Simulation summary

Task: estimate the r²SCAN result for In8Bi2AsP3 (space group Pm).
Answer: density of electronic states g(E) within roughly 0.4 eV on either side of the Fermi level 0.338 states/eV per atom, G$_H$ 22.29 GPa, aggregate Young's modulus Y (VRH) 58.82 GPa, ν$_{VRH}$ 0.320, longitudinal wave velocity of the polycrystalline aggregate 3.443 km/s and transverse sound velocity v$_t$ of the polycrystalline aggregate 1.773 km/s

Q: What does HSE06 give for EuAg (space group Pnma)?
A: The density of electronic states g(E) within roughly 0.4 eV on either side of the Fermi level is 0.507 states/eV per atom, the degree of spin polarisation around E$_F$ is 15.48 %, the G$_H$ is 14.81 GPa, the aggregate Young's modulus Y (VRH) is 37.80 GPa, the largest atomic spin magnetic moment is 7.059 μB and the ν$_{VRH}$ is 0.276.

Task: estimate the HSE06 result for V6Cr2Mo3In (space group Immm).
Answer: density of electronic states g(E) within roughly 0.4 eV on either side of the Fermi level 0.548 states/eV per atom

Q: What does EV93 give for UIrSi (space group Pnma) (+1% biaxial strain in the (001) plane)?
A: The density of electronic states g(E) within roughly 0.4 eV on either side of the Fermi level is 1.491 states/eV per atom, the degree of spin polarisation around E$_F$ is 49.23 % and the largest atomic spin magnetic moment is 1.429 μB.

Task: estimate the HSE06 result for Sr3LaTa2Fe2O12 (space group P1) (spins alternating (001) planes).
Answer: density of electronic states g(E) within roughly 0.4 eV on either side of the Fermi level 0.112 states/eV per atom and largest atomic spin magnetic moment 3.939 μB

Q: What does r²SCAN give for Cr$_4$MgGa (space group P4/nmm) (at the lattice parameters of Cr$_4$AlGa) (remark: doubtful: the cells may be in different spin or electronic states, so their differences needn't come from the stated change)?
A: The density of electronic states g(E) within roughly 0.4 eV on either side of the Fermi level is 0.360 states/eV per atom, the G$_H$ is 118.0 GPa, the aggregate Young's modulus Y (VRH) is 293.2 GPa, the C$_{11}$ is 350.0 GPa, the C$_{12}$ is 135.9 GPa and the C$_{13}$ is 123.2 GPa.

Task: estimate the mBEEF result for IrCoPbO$_6$ (space group P$\bar{3}$1c).
Answer: density of electronic states g(E) within roughly 0.4 eV on either side of the Fermi level 0.600 states/eV per atom

Q: What does r²SCAN+rVV10 give for Cr$_2$B (space group Fddd) (biaxially strained by +1.2% in the (001) plane)?
A: The density of electronic states g(E) within roughly 0.4 eV on either side of the Fermi level is 0.764 states/eV per atom.

Task: estimate the mBEEF result for Pt$_{10}$NiPd (space group P2/m).
Answer: density of electronic states g(E) within roughly 0.4 eV on either side of the Fermi level 1.004 states/eV per atom, degree of spin polarisation around E$_F$ -3.54 % and largest atomic spin magnetic moment 1.106 μB

Q: What does PBEsol give for HfMo$_2$CrN$_4$ (space group P$\bar{6}$m2) (ordered, space group P$\bar{6}$m2, 14% unlike pairs)?
A: The density of electronic states g(E) within roughly 0.4 eV on either side of the Fermi level is 0.483 states/eV per atom, the degree of spin polarisation around E$_F$ is 14.45 %, the largest atomic spin magnetic moment is 1.277 μB and the relative energy vs. P3m1 ordering is 0.331 meV/atom.

Task: estimate the rVV10 result for Bi$_2$PTe$_3$ (space group Cm).
Answer: density of electronic states g(E) within roughly 0.4 eV on either side of the Fermi level 0.207 states/eV per atom

Q: What does PBEsol give for Ti$_3$VSiC$_2$ (space group Cmcm) (at the lattice parameters of HfTi$_3$SiC$_2$)?
A: The density of electronic states g(E) within roughly 0.4 eV on either side of the Fermi level is 0.529 states/eV per atom.

Task: estimate the r²SCAN+rVV10 result for Mo$_3$TiTe$_8$ (space group C2/m).
Answer: density of electronic states g(E) within roughly 0.4 eV on either side of the Fermi level 0.461 states/eV per atom

Task: estimate the AM05 result for Zr4Pd4Cu4Ga2AlIn (space group I-42m).
Answer: density of electronic states g(E) within roughly 0.4 eV on either side of the Fermi level 0.418 states/eV per atom

Q: What does r²SCAN give for SrCo$_3$V$_4$O$_{12}$ (space group Im$\bar{3}$) (remark: doubtful)?
A: The density of electronic states g(E) within roughly 0.4 eV on either side of the Fermi level is 0.480 states/eV per atom and the degree of spin polarisation around E$_F$ is 82.18 %.

Task: estimate the rev-vdW-DF2 result for W$_2$TiMoTe$_8$ (space group P3m1) (under uniaxial strain of +1.6% in the [1$\bar{1}$00] direction).
Answer: density of electronic states g(E) within roughly 0.4 eV on either side of the Fermi level 0.308 states/eV per atom, strain-induced change in total energy 1.752 meV/atom and σ (uniaxial, tension positive) 1.457 GPa

Task: estimate the r²SCAN result for TiVRh (space group P2/c).
Answer: density of electronic states g(E) within roughly 0.4 eV on either side of the Fermi level 0.971 states/eV per atom

Q: What does r²SCAN give for VW3O8 (space group Immm) (-1.2% uniaxial strain along [001])?
A: The density of electronic states g(E) within roughly 0.4 eV on either side of the Fermi level is 0.317 states/eV per atom, the degree of spin polarisation around E$_F$ is -20.74 %, the largest atomic spin magnetic moment is 1.793 μB, the strain-induced change in total energy is 2.796 meV/atom and the σ (uniaxial, tension positive) is -6.558 GPa.

Task: estimate the rev-vdW-DF2 result for TaW$_3$S$_5$Se$_3$ (space group Cm) (biaxially strained by -2% in the (100) plane).
Answer: density of electronic states g(E) within roughly 0.4 eV on either side of the Fermi level 0.318 states/eV per atom, strain-induced change in total energy 12.77 meV/atom and average in-plane stress (tensile positive) -5.410 GPa

Task: estimate the r²SCAN+rVV10 result for InBi$_4$Se$_7$ (space group P$\bar{3}$m1) (remark: doubtful: the average over energy may be far from the value at the Fermi level itself, and can even change the other way).
Answer: density of electronic states g(E) within roughly 0.4 eV on either side of the Fermi level 0.238 states/eV per atom

Q: What does LDA give for Mn$_2$Ga$_5$ (space group P4/mbm) (under 6 GPa pressure)?
A: The density of electronic states g(E) within roughly 0.4 eV on either side of the Fermi level is 0.515 states/eV per atom, the degree of spin polarisation around E$_F$ is -17.85 % and the largest atomic spin magnetic moment is 1.829 μB.
Experiment gives Mn2Ga5 (P4/mbm) at ambient pressure an ordered moment of 1.777 μB (for Mn, neutron diffraction).

Q: What does HSE06 give for SrNiIn (space group Pnma) (at the lattice parameters of SrPtIn)?
A: The density of electronic states g(E) within roughly 0.4 eV on either side of the Fermi level is 0.512 states/eV per atom.

Task: estimate the HSE06+D3(BJ) result for Pt$_2$PdSe$_6$ (space group P$\bar{3}$1c).
Answer: density of electronic states g(E) within roughly 0.4 eV on either side of the Fermi level 0.209 states/eV per atom

Q: What does PBEsol+SOC give for Co$_6$InO$_8$ (space group Fm$\bar{3}$m)?
A: The density of electronic states g(E) within roughly 0.4 eV on either side of the Fermi level is 1.064 states/eV per atom, the largest atomic spin magnetic moment is 1.116 μB and the maximum absolute local orbital moment is 0.137 μB.